PET-OMAD-S (machine-learned potential) run on rhombohedral ZnCdMgSe3 (R3m, rhombohedral) finished: lowest optical phonon at the zone centre (negative if imaginary) = 34.10 cm⁻¹, mean lattice thermal conductivity at 300 K = 4.886 W/(m K), lattice thermal conductivity across the c axis at 300 K = 5.516 W/(m K), lattice thermal conductivity along the c axis at 300 K = 3.627 W/(m K), mean lattice thermal conductivity at 300 K with a single isotope of each element = 5.026 W/(m K)
LDA run on monoclinic Sn2CoI6 (C2/m, monoclinic) finished: largest spin moment on one atom = 2.253 μB
HSE06 run on monoclinic ZnSrSeO5 (C2/c, monoclinic), fixed SrZnTeO5 cell finished: calculated band gap = 1.98 eV
DD-r²SCANH run on Li3NbS4 (P-43m) finished: calculated band gap = 5.33 eV
PBEsol run on monoclinic Sr2P2O7 (C2/m, monoclinic) finished: mean electron effective mass = 0.49 m_e
PBEsol run on rhombohedral Ir4Sb3AsSe4 (R3, rhombohedral) finished: mean electronic relative permittivity = 18.23, long-wavelength refractive index (mean over directions) = 4.269
r²SCAN+SOC run on theta-TaN, (10-10) in-plane biaxial strain of +1.5% finished: volume = 11.0 Å³/atom; vs lab value: unstrained TaN (P-6m2): volume = 10.78 Å³/atom (diffraction)
PBEsol+D3(BJ) run on GaAlP2 (P-4m2) finished: volume = 20.1 Å³/atom
HSE06 run on tetragonal AuNi2Pt3 (P4/mmm, tetragonal), P = 7.5 GPa finished: density of states within about 0.2 eV of the Fermi level = 0.357 states/eV per atom, spin polarisation near the Fermi level = -27.88 %, largest spin moment on one atom = 1.291 μB
PET-OMAD-S (machine-learned potential) run on tetragonal Mo3Ti (P4/mmm, tetragonal) finished: formation energy = -0.11 eV/atom
vdW-DF3-opt2 run on GaB2P3 (P3m1) finished: volume = 14.4 Å³/atom
LDA run on cubic Cu7Pd (Fm-3m, cubic) finished: density of states within about 0.2 eV of the Fermi level = 0.282 states/eV per atom
SCAN+rVV10 run on trigonal GeTe2 (P-3m1, trigonal) (remark: doubtful) finished: mean Fermi velocity = 11.05 10⁵ m/s
r²SCAN run on tetragonal AuOs2Sc3 (P4/mmm, tetragonal) finished: lattice constant a = 3.274 Å, lattice constant c = 9.684 Å, density = 11.40 g/cm³, mean distance to the nearest neighbour = 2.779 Å, mean distance from Os to its 8 nearest neighbours = 2.777 Å
M06 run on trigonal ZrP2O6F2 (P-3m1, trigonal) finished: calculated smallest direct gap = 6.943 eV
SG4 run on hexagonal Os7Re (P-6m2, hexagonal) finished: density of states within about 0.4 eV of the Fermi level = 0.561 states/eV per atom, energy of mixing from Re and Os in the P63/mmc structure = -43.41 meV/atom
PET-OMAD-S (machine-learned potential) run on tetragonal Bi2SnMg (I-42d, tetragonal) finished: shear modulus (Hill average) = 12.49 GPa, Young's modulus (Hill average) = 33.38 GPa, elastic constant C11 = 44.12 GPa, elastic constant C12 = 29.18 GPa, elastic constant C13 = 28.05 GPa, elastic constant C33 = 45.82 GPa
r²SCAN run on YNbN2 (P63/mmc), +3% biaxial strain in the (0001) plane (remark: without LO-TO splitting) finished: highest zone-center phonon frequency = 652 cm-1
SevenNet-0 (machine-learned potential) run on triclinic CaSrCl2Br2 (P-1, triclinic) finished: formation energy = -2.37 eV/atom
r²SCAN run on tetragonal Au2KRbC4 (I4/mmm, tetragonal) finished: hole mass (harmonic mean over directions) = 0.709 m_e, highest zone-centre vibration of the computed cell = 2027 cm⁻¹, energy of mixing from KAuC2 and RbAuC2 in the P4/mmm structure = 4.965 meV/atom
PBEsol run on AuInTe2 (I-42m) finished: mean electron effective mass = 0.23 m_e
SCAN+rVV10 run on ZrSn2S3Se3 (P3m1), +1.5% uniaxial strain along [11-20] finished: energy relative to the unstrained cell = 1.420 meV/atom, uniaxial stress, positive in tension = 1.596 GPa
SCC-DFTB (tight binding) run on hexagonal diamond Si, +4.5% [1-100]/[0001] shear strain finished: energy relative to the unstrained cell = 6.865 meV/atom, shear stress = 2.398 GPa
HSE06 run on trigonal Zn6SSe2Te3 (P3m1, trigonal) finished: calculated band gap = 1.44 eV